Calculations on orthorhombic SrPbBa<sub>2</sub>O<sub>4</sub> (space group Cmmm, No. 65) with DFT-PBEsol yield a volume of 18.9 Å³/atom.
Calculations on tetragonal BaTeSe<sub>2</sub> (space group P4mm, No. 99) (+1% biaxial strain in the (001) plane) with BEEF-vdW yield a volume of 33.4 Å³/atom.
With PET-OMat-S (machine-learned potential), we obtain for rhombohedral Zn<sub>5</sub>Mg<sub>2</sub>STe<sub>6</sub> (space group R3m, No. 160) a volume of 29.5 Å³/atom.
Calculations on orthorhombic GaH<sub>3</sub> (gallium trihydride) (space group Immm, No. 71) with r2SCAN+D3(BJ) yield a volume of 9.0 Å³/atom.
Calculations on MgCd2SeTe2 (space group Cm) (at 4 GPa) with DFT-PBEsol yield a volume of 29.3 Å³/atom.
Calculations on rhombohedral ZnHf<sub>2</sub>N (space group R-3m, No. 166) (-1.2% biaxial strain in the (0001) plane) with DFT-r2SCAN yield a volume of 15.2 Å³/atom.
With DFT-PBEsol, we obtain for monoclinic CsC<sub>2</sub>O<sub>2</sub> (space group C2/m, No. 12) a volume of 18.6 Å³/atom.
Calculations on Cd2SeTe (space group I-42d) (at 0.5 GPa) with DFT-PBEsol yield a volume of 30.7 Å³/atom.
Calculations on orthorhombic MgHg<sub>2</sub>SeTe<sub>2</sub> (space group Imm2, No. 44) (at 3 GPa) with r2SCAN+rVV10+SOC yield a volume of 29.9 Å³/atom.
With optB86b-vdW, we obtain for orthorhombic PbSrSb<sub>2</sub>O<sub>4</sub>Cl<sub>2</sub> (space group Amm2, No. 38) a volume of 18.7 Å³/atom.
Calculations on Nb4Rh4Ga2BiSb (space group I-4) with DFT-PBEsol yield a volume of 18.5 Å³/atom.
Calculations on V3Cr5 (space group P4/mmm) with HISS+SOC yield a volume of 11.7 Å³/atom.
In experiments on CaWO4 (I41/a), the volume is 13.03 Å³/atom (diffraction). Calculations on scheelite calcium tungsten oxide with vdW-DF-cx yield a volume of 12.9 Å³/atom.
With SevenNet-l3i5 (machine-learned potential), we obtain for Ru4Zn2GaGe (space group P4/mmm) a volume of 13.9 Å³/atom.
Calculations on monoclinic ordered NbW<sub>0.5</sub>Mo<sub>0.5</sub> (space group C2/m, No. 12) with DFT-r2SCAN yield a volume of 16.7 Å³/atom.
Calculations on rhombohedral ZnCd<sub>2</sub>MgO<sub>4</sub> (space group R3m, No. 160) with DFT-HSE06 yield a volume of 14.0 Å³/atom.
When Co3Ti (Pm-3m) is measured, the volume is 11.80 Å³/atom (diffraction). Calculations on gamma′-Co<sub>3</sub>Ti with PET-OMat-S (machine-learned potential) yield a volume of 11.4 Å³/atom.
Calculations on cubic Li<sub>2</sub>NaP (space group Fm-3m, No. 225) with DFT-PBEsol yield a volume of 14.9 Å³/atom.
With rVV10, we obtain for Cu2CrS4 (space group P-42m) (-1% biaxial strain in the (001) plane) a volume of 20.2 Å³/atom.
With PET-MAD-S 1.6 (machine-learned potential), we obtain for tetragonal Ru<sub>2</sub>HfSb<sub>2</sub> (space group I4/mmm, No. 139) a volume of 19.8 Å³/atom.
Calculations on trigonal Sn<sub>2</sub>AlPd<sub>9</sub> (space group P-3m1, No. 164) with DFT-PBEsol yield a volume of 15.2 Å³/atom.
When unstrained GaFe3 (Pm-3m) is measured, the volume is 12.67 Å³/atom (diffraction). Calculations on D019 GaFe<sub>3</sub> (+0.8% uniaxial strain along [0001]) with DFT-r2SCAN yield a volume of 12.2 Å³/atom.
Calculations on hexagonal Al<sub>3</sub>ZnSr<sub>3</sub>Si<sub>2</sub> (space group P-62m, No. 189) with DFT-PBEsol yield a volume of 22.4 Å³/atom.
Calculations on Sc6Zn2Al3In (space group I4mm) with DFT-PBEsol yield a volume of 19.0 Å³/atom.
Calculations on Sn7C (space group Pm) with MACE-MPA-0 (machine-learned potential) yield a volume of 30.1 Å³/atom.
Calculations on Ba4Pt4ZnCd3 (space group Imm2) with BEEF-vdW yield a volume of 29.4 Å³/atom.
Calculations on SrRuCdH6 (space group Cm) with PET-OMAD-S+D3(BJ) (machine-learned potential) yield a volume of 10.0 Å³/atom.
Measurements on unstrained Ag2Ca (Imma) find a volume of 23.05 Å³/atom (diffraction). Calculations on orthorhombic Ag<sub>2</sub>Ca (space group Imma, No. 74) (+1.5% biaxial strain in the (010) plane) with MACE-MPA-0 (machine-learned potential) yield a volume of 24.4 Å³/atom.
As measured, CuGaSe2 (I-42d) at ambient pressure has a volume of 21.76 Å³/atom (293 K, diffraction). With PET-OMAD-S+D3(BJ) (machine-learned potential), we obtain for CuGaSe2 (space group Pm) (at 0.5 GPa) a volume of 18.6 Å³/atom.
With BEEF-vdW, we obtain for trigonal Cd<sub>4</sub>Zn<sub>2</sub>SeTe<sub>5</sub> (space group P3m1, No. 156) a volume of 33.7 Å³/atom.
Calculations on rhombohedral Ga<sub>6</sub>InN<sub>5</sub>As<sub>2</sub> (space group R3m, No. 160) with DFT-r2SCAN yield a volume of 14.9 Å³/atom.
Calculations on L12-ordered CoNi<sub>3</sub> with DFT-PBEsol yield a volume of 10.4 Å³/atom.